Simulation summary

rhombohedral ScAlO3 (scandium aluminate) [R3c], (11-20) facet, 10.1 Å thin film by DFT-LDA (remark: doubtful: it includes the strain energy of another functional's geometry) => surface energy 1.91 J/m²
hexagonal NbSiC2 [P63mc], neutral vacancy on the Si sublattice, 32-atom supercell by DFT (PBEsol) (remark: doubtful: the average over energy may be far from the value at the Fermi level itself, and can even change the other way) => electronic density of states near the Fermi level (within about 0.4 eV) 0.384 states/eV per atom
rhombohedral Sc2O3 (scandia) [R-3c], (0001) facet, 9.6 Å thin film by rigid-ion Morse (force field) => surface energy 3.05 J/m²
tetragonal LuScAs2 [P4/mmm] by DFT (PBE) => atomic volume 22.0 Å3/atom
SnSi5Ge5C [Pm], In substituting for Si (site 1 of 5), 1 in 10 by DFT (PBE) (remark: doubtful: it includes the strain energy of another functional's geometry) => substitution energy -0.83 eV
CsCdBr3 [P63/mmc] by PBE0@PBE => computed lowest direct bandgap 4.788 eV [measured: optical gap = 4.1 eV (experimental value quoted from earlier work)]
monoclinic ordered GaP0.5As0.5 [C2], neutral vacancy on the Ga sublattice (next to 2 As and 2 P), 36-atom supercell by DFT (PBE) => computed max. energy gap near E_F 0.649 eV, computed HOMO-LUMO gap 0.000 eV [measured: undoped GaP0.5As0.5 (alloy, F-43m): band gap = 2.05 eV]
AuPTeI [Pmc21] by DFT (PBEsol) => ΔE_f -0.05 eV atom⁻¹
thorite (thorium silicate), (100) facet, 10.7 Å thin film by DFT-LDA (remark: doubtful: it includes the strain energy of another functional's geometry) => surface energy 0.99 J/m²
tetragonal HfSnSiGeO8 [I-4m2] by DFT (PBE) => electron effective mass m* 0.34 m_e
orthorhombic ordered Hf0.25Zr0.75O2 [Amm2], neutral vacancy on the O sublattice (site 4 of 6), 24-atom cell, chemical potentials of the pure elements by revTPSS (remark: doubtful: it includes the strain energy of another functional's geometry) => formation enthalpy 5.93 eV
rhombohedral Zr5C2N3 [R-3m], Hf-on-Zr substitution (site 3 of 3), 6.67% Hf substitution by BLYP => electronic density of states near the Fermi level (within about 0.4 eV) 0.261 states/eV per atom
trigonal CaAs2O6 [P-31m], Sn-on-As substitution, 1 in every 6 substituted by r2SCAN meta-GGA => net spin magnetization integrated over the cell 1 μB, largest atomic spin magnetic moment 0.071 μB
B2 NiMn [Pm-3m], (110) surface, 16.3 Å film by MEAM (force field) => surface energy 0.90 J/m²
orthorhombic LiCr3O8 [Pnnm], neutral vacancy on the O sublattice (site 1 of 3), 48-atom cell, chemical potentials of the pure elements by DFT (PBEsol) (remark: not the ground state) => formation enthalpy 4.16 eV
monoclinic ordered In0.6Ga0.2Al0.2P0.4As0.6 [Cm] by r2SCAN meta-GGA => atomic volume 24.9 Å3/atom
beta-Y2Si2O7 [C2/m], (110) surface, 10.8 Å film by DFT (PBEsol) => electron affinity (EA) 2.16 eV
TaNbAsP [Imm2], (010) surface, 10.2 Å film by DFT (PBEsol) => surface energy 2.79 J/m²
rhombohedral ScIn2GaO6 [R3] by DFT (PBE) => ΔE_f -2.08 eV atom⁻¹
monoclinic ordered Ba0.5Ca0.5TiO3 [Cm] by TASK => computed band gap 2.93 eV
rhombohedral GeSb2Se4 [R3m], 2D slab, layer count 1 by HSE06 hybrid DFT (remark: doubtful) => electron affinity (EA) 5.51 eV
rhombohedral ordered Ba0.5Sr0.5F2 (11-20) surface [R-3m], 4.3 Å thin film by HSE06@PBE => VBM depth below vacuum 8.69 eV
GaSb (gallium antimonide), (110) facet, 13.0 Å thin film by rSCAN => electron affinity (EA) 4.11 eV [measured: electron affinity = 4.06 eV (single crystal, (110) face, photoelectric threshold minus gap)]
monoclinic ordered Zn0.5Hg0.5S [Cm], Mg-on-Hg substitution (site 2 of 2), 1 in every 9 substituted by DFT (PBE) => lattice parameter a 6.972 Å, unit cell dimension b 12.09 Å, cell length c 6.589 Å, mean dopant–neighbour distance over the 4 closest atoms 2.504 Å, change in cell volume per atom -0.784 %